Computed values

## monoclinic Ca$_{3}$Tl$_{3}$Se$_{2}$SCl$_{3}$ (#8)
rVV10 results
E$_{form}$: -1.67 eV/atom

## trigonal GaB$_{2}$As$_{2}$Sb (#156)
TASK results
harmonic average of the effective mass of holes over crystal directions: 0.166 m0

## trigonal Th$_{2}$N$_{2}$Se (#164), uniaxial [1$\bar{1}$00] strain of -2%
PET-OMat-S (machine-learned potential) results
strain energy E$_{s}$: 3.456 meV atom⁻¹
uniaxial stress σ (positive in tension): -2.685 GPa

## monoclinic Mo$_{3}$CuAl$_{2}$ (#10)
r²SCAN results
density: 7.660 g/cc
average nearest-neighbor distance: 2.588 Å
a: 4.936 Å
b lattice parameter: 2.668 Å
c lattice constant: 6.711 Å
conventional unit cell angle β: 96.23 °

## half-Heusler ErPtBi
GGA-PBEsol results
a: 6.654 Å
density: 12.88 g/cc
average nearest-neighbor distance: 2.881 Å
minimum first-shell distance around Er: 2.881 Å
maximum distance from Er to its first-shell neighbors: 2.881 Å

## MgZn3Se2Te2 (P3m1), at 8 GPa
r²SCAN results
remark: without LO-TO splitting
highest Γ-point phonon frequency: 364 cm⁻¹

## tetragonal SiO$_{2}$ (silica) (#82)
HSE results
computed E$_{g}$ (direct): 7.575 eV
experimental value: SiO2 (P42/mnm): optical gap 8.75 eV (single crystal, 290 K, optical absorption threshold)

## rhombohedral Mg$_{2}$Zn$_{3}$Al (#166)
HSE results
near-Fermi-level density of states (DOS, window half-width ≈ 0.2 eV): 0.262 states/eV per atom

## InBNP (P3m1)
MS1 results
E$_{form}$: -0.15 eV/atom

## tetragonal AuAgIn$_{4}$ (#123)
SevenNet-l3i5 (machine-learned potential) results
lowest zone-center optical phonon frequency (negative if imaginary): 39.25 cm⁻¹

## tetragonal CaRhN (#131)
r²SCAN results
a: 3.738 Å
c lattice constant: 6.920 Å
density: 5.393 g/cc
average nearest-neighbor distance: 2.095 Å
mean separation ⟨d⟩ between calcium and its 4 closest neighbors: 2.547 Å

## face-centered cubic platinum, uniaxial [111] strain of +3%
SCAN+rVV10 results
mean atomic volume: 14.8 Å^3/atom
experimental value: unstrained Pt (Fm-3m): volume 15.09 Å³/atom (diffraction)

## Ca2Co2BSi (Immm), -3% biaxial strain in the (100) plane
TASK results
near-Fermi-level density of states (DOS, window half-width ≈ 0.2 eV): 0.403 states/eV per atom

## monoclinic Cd$_{4}$Hg$_{2}$S$_{3}$TeSe$_{2}$ (#8), -1.2% (001) biaxial strain
GGA-PBEsol results
mean atomic volume: 27.1 Å^3/atom

## cubic AgMgRhH$_{6}$ (#216)
GGA-PBEsol results
C44: 18.44 GPa
ν (Hill average): 0.387
speed of sound (longitudinal, polycrystalline): 4.402 km/s
transverse wave speed c$_{T}$ in a polycrystalline solid: 1.892 km/s
Debye temperature from elastic constants: 314.7 K

## trigonal In$_{2}$AlP$_{2}$As (#156)
rSCAN results
harmonic average of the effective mass of holes over crystal directions: 0.211 m0

## orthorhombic MgInZn$_{2}$ (#65)
r²SCAN results
near-Fermi-level density of states (DOS, window half-width ≈ 0.2 eV): 0.309 states/eV per atom
mean Fermi speed: 12.77 10⁵ m/s
isotropically averaged Drude plasma energy: 9.211 eV
orientation-averaged ρλ product: 8.382 10⁻¹⁶ Ω m²

## Rb2YScSe4 (P2/m), -1.2% uniaxial strain along [001]
r²SCAN results
a: 7.168 Å
b lattice parameter: 4.131 Å
c lattice constant: 8.170 Å
density: 4.443 g/cc
average nearest-neighbor distance: 2.934 Å
minimum first-shell distance around Sc: 2.763 Å

## Co2CrS4 (P-42m)
r²SCAN+rVV10 results
remark: doubtful
magnetic moment per atom: 0.51 μ_B/atom

## wolframite-type gallium niobate
HSE results
computed energy gap: 4.68 eV

## monoclinic Sn$_{3}$Pb$_{3}$C$_{4}$Ge$_{2}$ (#8)
r²SCAN+SOC results
mean atomic volume: 21.0 Å^3/atom

## Sr2NH (P-3m1), on the lattice of Ba2NH
HISS+SOC results
remark: without LO-TO splitting
highest Γ-point phonon frequency: 601 cm⁻¹

## trigonal ordered Ga$_{1.5}$Al$_{1.5}$NAs$_{2}$ (#156)
r²SCAN results
mean atomic volume: 18.8 Å^3/atom

## tetragonal TaAs$_{2}$ (tantalum diarsenide) (#129)
GGA-PBEsol results
lowest zone-center optical phonon frequency (negative if imaginary): 100.7 cm⁻¹